{"formula": "MoSSe", "sg": "No. 164", "case": "two-dimensional crystal, 4L", "xc": "r2SCAN+rVV10", "ionization energy [eV]": 5.52}
{"formula": "(001) PtSSn surface", "sg": "No. 198", "case": "film thickness 6.1 Å", "xc": "PBEsol", "ionization energy [eV]": 5.45}
{"formula": "SSeW", "sg": "No. 164", "case": "two-dimensional crystal, 2L", "xc": "PBE+D3(BJ)", "ionization energy [eV]": 5.58}
{"formula": "(010) Ge4SSeTe2 surface", "sg": "No. 8", "case": "film thickness 4.0 Å", "xc": "HSE06@PBE", "ionization energy [eV]": 4.81}
{"formula": "Ga2PAs", "sg": "Pmn21", "case": "(100) surface, 5.9 Å film", "xc": "PBE+D3(BJ)", "ionization energy [eV]": 5.40}
{"formula": "(010) CdHgTe3Zn surface", "sg": "No. 44", "case": "film thickness 11.4 Å", "xc": "PBE+D3(BJ)", "ionization energy [eV]": 5.06}
{"formula": "FK", "case": "(110)-cut slab, about 11 Å thick, with sodium in place of the outermost potassium", "xc": "PBE", "ionization energy [eV]": 5.94}
{"formula": "InS", "sg": "No. 160", "case": "two-dimensional crystal, 2L", "xc": "LAK", "ionization energy [eV]": 6.47}
{"formula": "BiSb3Se4Te2", "sg": "No. 6", "case": "two-dimensional crystal, 2L", "xc": "SCAN", "remark": "doubtful", "ionization energy [eV]": 5.51}
{"formula": "BiS3Sb", "sg": "No. 8", "case": "two-dimensional crystal, layer count 1", "xc": "r2SCAN+rVV10", "remark": "doubtful", "ionization energy [eV]": 6.49}
{"formula": "(110) AgS3Ta surface", "sg": "No. 63", "case": "film thickness 9.7 Å", "xc": "PBEsol", "ionization energy [eV]": 5.38}
{"formula": "Hf2Sn2S3Se5", "sg": "Cm", "case": "sheet, 2 layers", "xc": "r2SCAN+rVV10", "remark": "doubtful", "ionization energy [eV]": 6.32}
{"formula": "(010) O4TiZr surface", "sg": "No. 11", "case": "film thickness 7.7 Å", "xc": "PBE+U", "ionization energy [eV]": 7.23}
{"formula": "(110) GaP surface", "case": "film thickness 7.8 Å", "xc": "LAK", "ionization energy [eV]": 5.79, "experimental value": "ionisation energy 6.01 eV ((110) face)"}
{"formula": "(11-20) BrCa2Sb surface", "sg": "No. 187", "case": "film thickness 5.3 Å", "xc": "HSE06@PBE", "ionization energy [eV]": 4.57}
{"formula": "MgTiO3", "case": "sheet", "xc": "HSE06", "ionization energy [eV]": 6.23}
{"formula": "CsScF4", "sg": "I-4m2", "case": "(100) surface, 16.2 Å film", "xc": "PBEsol", "ionization energy [eV]": 7.95}
{"formula": "Sc2SeTe2", "case": "neutral Te on the Se site (Te_{Se}) in a sheet, 35-atom host supercell", "xc": "PBE", "ionization energy [eV]": 5.26}
{"formula": "Ga2AlSb3", "sg": "Imm2", "case": "(010) surface, 19.5 Å film", "xc": "RPBE", "ionization energy [eV]": 4.34}
{"formula": "(110) AlSb surface", "case": "film thickness 10.8 Å", "xc": "LDA", "ionization energy [eV]": 5.04, "experimental value": "ionisation energy 5.22 eV (single crystal, (110) face, 2e+17 carriers per cm³, 300 K, p-type, photoemission threshold)"}
{"formula": "K4PtNiH4", "sg": "P4/mmm", "case": "(110) surface, 5.7 Å film", "xc": "HSEsol", "ionization energy [eV]": 2.77}
{"formula": "(010) CdSSe2Zn2 surface", "sg": "No. 8", "case": "film thickness 8.1 Å", "xc": "HSE06@PBE", "ionization energy [eV]": 6.49}
{"formula": "LaLuO3", "case": "(11-20)-cut slab, slab thickness of about 8 Å, surface indexed in the ordered cell", "xc": "SCAN", "ionization energy [eV]": 4.39}
{"formula": "(11-20) Li2NbO6Ta surface", "sg": "No. 148", "case": "film thickness 10.4 Å", "xc": "MS2", "remark": "doubtful: the cells may differ in a second way, such as a distortion that only some of them made, so their differences needn't come from the stated change", "ionization energy [eV]": 6.96}
{"formula": "(11-20) GaIn4P5 surface", "sg": "No. 160", "case": "film thickness 4.2 Å", "xc": "PBE", "ionization energy [eV]": 5.47}
{"formula": "(11-20) AlBN2 surface", "sg": "No. 160", "case": "film thickness 4.3 Å", "xc": "HSE06@PBE", "ionization energy [eV]": 5.74}
{"formula": "Pb3Se2Te", "sg": "C2/m", "case": "(010) surface, 13.4 Å film", "xc": "r²SCAN", "ionization energy [eV]": 4.91}
{"formula": "S10Sn3Ti2", "sg": "No. 12", "case": "two-dimensional crystal, 2L", "xc": "PBE+D3(BJ)", "ionization energy [eV]": 6.35}
{"formula": "(11-20) HgN2Si surface", "sg": "No. 156", "case": "film thickness 6.3 Å", "xc": "LDA", "remark": "doubtful: the cells may differ in a second way, such as a distortion that only some of them made, so their differences needn't come from the stated change", "ionization energy [eV]": 5.22}
{"formula": "(001) α-cristobalite-like CO2 surface", "case": "film thickness 4.2 Å", "xc": "r²SCAN", "ionization energy [eV]": 9.41}
{"formula": "Bi2OS2", "sg": "No. 129", "case": "two-dimensional crystal, layer count 1", "xc": "PBE+D3(BJ)", "ionization energy [eV]": 5.01}
{"formula": "(010) BaO2Sn surface", "sg": "No. 14", "case": "film thickness 5.5 Å", "xc": "PBEsol", "ionization energy [eV]": 3.51}